Crystal, Space group, Case, expt., Functional, Remark, Result
La2BiAl3O9, Cmmm, -, -, DFT (PBE), doubtful, harmonic mean of the directional hole effective masses 1.320 m0
SrBa2F6, P-3m1, "[0001], [11-20] shear strain component = +2.25%", -, optB88-vdW, doubtful, harmonic mean of the directional hole effective masses 4.913 m0
ordered Sn0.5Ge0.25Si0.25O2, Cmm2, "under biaxial strain of +2% in the (001) plane, other dimensions fixed", -, AM05, -, harmonic mean of the directional hole effective masses 1.619 m0; strain energy per atom 9.594 meV per atom; average in-plane stress (tensile positive) 6.749 GPa
cristobalite-like BPO4, -, -, -, DFT (PBE), doubtful, harmonic mean of the directional hole effective masses 3.858 m0
2H-WSe2, -, -, "WSe2 (P63/mmc): Young's modulus = 258.6 GPa (monolayer); WSe2 (single layer, P63/mmc): hole mass = 0.54 m_e (monolayer, film, ARPES)", rVV10, -, harmonic mean of the directional hole effective masses 0.888 m0; polycrystalline shear modulus in the Voigt-Reuss-Hill approximation 33.85 GPa; modulus of elasticity (Hill average) 83.30 GPa; elastic constant C11 176.1 GPa; elastic constant C12 37.75 GPa
ordered In0.5Ga0.5Se, R3m, -, -, PBE+D3(BJ), -, harmonic mean of the directional hole effective masses 0.118 m0; polycrystalline shear modulus in the Voigt-Reuss-Hill approximation 16.96 GPa; modulus of elasticity (Hill average) 42.57 GPa; elastic constant C11 75.92 GPa; elastic constant C12 21.80 GPa
LaYAl2O6, P-3m1, -, -, revTPSS, -, harmonic mean of the directional hole effective masses 1.645 m0
Hf3Si3N8, P-6, -, -, vdW-DF2, -, harmonic mean of the directional hole effective masses 3.617 m0
GeSi3O8, P-4, "+3% uniaxial strain along [100], other dimensions held", -, GLLB-SC, doubtful, harmonic mean of the directional hole effective masses 4.973 m0
TaNbO5, Cm, -, -, DFT (PBE), -, harmonic mean of the directional hole effective masses 2.174 m0
ordered Sn0.5Si0.5O2, C222_1, -, -, r2SCAN meta-GGA, doubtful, harmonic mean of the directional hole effective masses 3.930 m0
Sr2HfZrO6, P4/m, on the lattice of Sr2HfTiO6, -, r2SCAN meta-GGA, -, harmonic mean of the directional hole effective masses 1.236 m0
ordered PbZr0.5Ti0.5O3, Fm-3m, -, -, r2SCAN meta-GGA, -, harmonic mean of the directional hole effective masses 0.466 m0
ordered Zr0.25Hf0.25Ti0.5O2, P-1, "(001) biaxial strain, ε = -1%", -, DFT (PBE), -, harmonic mean of the directional hole effective masses 2.559 m0; strain energy per atom 2.697 meV per atom; average in-plane stress (tensile positive) -3.428 GPa
ordered MgGe0.5Si0.5N2, P2_1, "(010) biaxial strain, ε = +0.5%", -, PBE+D3, -, harmonic mean of the directional hole effective masses 1.566 m0
ordered PbS0.5Se0.5, P3m1, -, -, MS2, -, harmonic mean of the directional hole effective masses 0.360 m0
PbZnF4, Cmc2_1, -, -, r2SCAN+rVV10, doubtful, harmonic mean of the directional hole effective masses 2.149 m0
ordered MoSe0.5S1.5, -, freestanding sheet, -, r2SCAN meta-GGA, -, harmonic mean of the directional hole effective masses 0.577 m0
Lu4Ti3O12, R-3, "under biaxial strain of -3% in the (0001) plane, other dimensions fixed", -, optB88-vdW, doubtful, harmonic mean of the directional hole effective masses 1.693 m0
CrPO5, P4/n, -, -, vdW-DF-cx, doubtful, harmonic mean of the directional hole effective masses 5.774 m0
SnZnO2, P4mm, P = 3 GPa, -, optB88-vdW+U, -, harmonic mean of the directional hole effective masses 0.691 m0
Cs2SiCl2F4, I4/mmm, "(110) biaxial strain, ε = -0.5%", -, DFT (PBEsol), -, harmonic mean of the directional hole effective masses 2.008 m0; strain energy per atom 0.212 meV per atom; average in-plane stress (tensile positive) -0.088 GPa
anti-Ruddlesden-Popper Sr4P2O, -, "under biaxial strain of +4.5% in the (001) plane, other dimensions fixed", -, PBE+D3, -, harmonic mean of the directional hole effective masses 0.450 m0; strain energy per atom 37.54 meV per atom; average in-plane stress (tensile positive) 4.500 GPa
α-quartz SiO2, P3221, -1% biaxial strain in the (0001) plane, -, DFT (PBE), doubtful: the differences between the cells may be largely numerical noise or rounding, harmonic mean of the directional hole effective masses 3.402 m0
ordered Cs0.5Li0.5Ta0.5Nb0.5O3, R3m, -, -, DFT (PBEsol), -, harmonic mean of the directional hole effective masses 1.700 m0; polycrystalline shear modulus in the Voigt-Reuss-Hill approximation 29.49 GPa; modulus of elasticity (Hill average) 81.33 GPa; isotropic Poisson ratio (VRH) 0.379; isotropic aggregate V_P 4.893 km/s
YSc3InN5, Cm, "+3.6% strain along [010], no Poisson relaxation", -, r2SCAN meta-GGA, -, harmonic mean of the directional hole effective masses 0.584 m0
LaNbO4, P2_1, lattice fixed to that of YNbO4, -, r2SCAN meta-GGA, doubtful, harmonic mean of the directional hole effective masses 2.339 m0
cubic SrTiO3, Pm-3m, "+2% uniaxial strain along [001], other dimensions held", -, vdW-DF, doubtful, harmonic mean of the directional hole effective masses 1.259 m0
PtS, P4_2/m, lattice fixed to that of PdS, -, DFT (PBE), doubtful: the gap is so narrow that the bands may be inverted, harmonic mean of the directional hole effective masses 0.712 m0
Pb2HfTiO6, Fm-3m, -1.2% uniaxial strain along [110], -, r2SCAN meta-GGA, doubtful, harmonic mean of the directional hole effective masses 0.473 m0
ScYAl2O6, R32, -, -, DFT (PBEsol), -, harmonic mean of the directional hole effective masses 0.925 m0
SnSi4C5, R3m, +0.75% biaxial strain in the (10-10) plane, -, GFN1-xTB (tight binding), -, harmonic mean of the directional hole effective masses 1.161 m0; strain energy per atom 1.772 meV per atom; average in-plane stress (tensile positive) 3.202 GPa